First-principles data

* zinc blende ZnO, [001]–[110] shear strain: +3.38%: DFT (PBEsol) lowest zone-center optical phonon frequency (negative if imaginary) 382.4 1/cm, Tr(κ$_{L}$)/3 at 300 K 52.77 W/(m K), κ$_{l}$,avg (300 K, no isotope scattering) 58.99 W/(m K); vs experiment: unstrained ZnO (P63mc): thermal conductivity 60 W/(m K) (300 K)
* BaO$_{3}$Sr$_{2}$ (P-3m1): r2SCAN+D3(BJ) lowest zone-center optical phonon frequency (negative if imaginary) 68.79 1/cm, mean clamped-ion dielectric constant 3.683, orientationally averaged refractive index in the long-wavelength limit 1.919, Δn (n$_{e}$ − n$_{o}$) -0.002
* Ba$_{2}$MnO$_{6}$Zr (Fm-3m): AM05+U+SOC (remark: not the ground state; doubtful) electron band mass 0.43 m_0
* AgCuCdSiSe4 (I-4), +2.4% uniaxial strain along [110]: WC calculated energy gap 0.23 eV
* BaSr2InO (P4/mmm): DFT (PBEsol) density of states within about 0.4 eV of the Fermi energy 0.653 states/eV per atom
* AlCNb (P4/nmm): DFT (PBEsol) density of states within about 0.2 eV of the Fermi energy 0.438 states/eV per atom, ħω_p (directional average) 5.822 eV, ab-plane unscreened plasma frequency 6.384 eV, ω$_{p}$ ∥ c 4.494 eV, directionally averaged resistivity–mean free path product 10.04 10⁻¹⁶ Ω m², (ρλ)_ab 8.516 10⁻¹⁶ Ω m²
* YZn$_{2}$ (Imma): r2SCAN meta-GGA volume 19.7 Å³ per atom
* RbNbSe3 (Cmc21), +2% biaxial strain in the (001) plane: DFT (PBEsol) strain-induced change in total energy 2.660 meV atom⁻¹, half-trace of the in-plane stress tensor (compression negative) 0.722 GPa